Calculated properties

Compound	Space group	System	lab value	Functional	Remark	Result
Ge₂Si	I4̄m2	-2% (110) biaxial strain	-	rev-vdW-DF2	-	minimum optical phonon frequency ω_min at the Γ point (imaginary modes negative) 76.39 1/cm
SrTaO₂Se	P4/mmm	-	-	DFT-LDA	-	electronic density of states near the Fermi level (within about 0.2 eV) 0.308 states/eV per atom
magnesium tin nitride	P3m1	-	-	GGA-PBEsol	-	C44 48.20 GPa
NaMnF₄	Cmmm	-	NaMnF4 (P21/c): ordered moment 3.52 μB (for Mn, at a low temperature, by neutron diffraction, on a powder)	PW91	-	highest spin moment of any atom 3.642 μB
manganese aluminum	Pm3̄m	-	MnAl (τ, P4/mmm): ordered moment 1.94 μB (for Mn)	DFT-LDA	not the ground state	highest spin moment of any atom 1.649 μB
InAlCO	P3m1	ε_biax = +2.4% in the (0001) plane, all other strains zero	-	GGA-PBEsol	doubtful: the average over energy may be far from the value at the Fermi level itself, and can even change the other way	electronic density of states near the Fermi level (within about 0.2 eV) 0.149 states/eV per atom
TaMoRu₃Co₃	Pm	-	-	SevenNet-l3i5 (machine-learned potential)	-	atomic volume 13.3 Å³/atom
ZrMoN₂	P6̄m2	-	-	PET-OMat-S (machine-learned potential)	-	C44 119.3 GPa; Hill-averaged Poisson ratio 0.308; longitudinal wave speed c_L in a polycrystal 7.176 km/s; polycrystalline shear wave velocity 3.778 km/s; θ_D^el 566.5 K
NaSbBr₄	-	2D sheet, at the lattice parameters of AgSbBr₄	-	DFT-LDA	-	calculated VBM–CBM gap 2.00 eV
cesium bismuth molybdate	P3̄m1	at the lattice parameters of CsInMo₂O₈	-	SCAN	-	electron effective mass m* 1.27 m0
CdPbO₂	P2₁/m	-	-	PBE+D3(BJ)	-	formation energy per atom -0.94 eV per atom
CdTi₂SnO₆	R3	-	-	GGA-PBEsol	-	harmonic mean of the directional hole effective masses 2.779 m0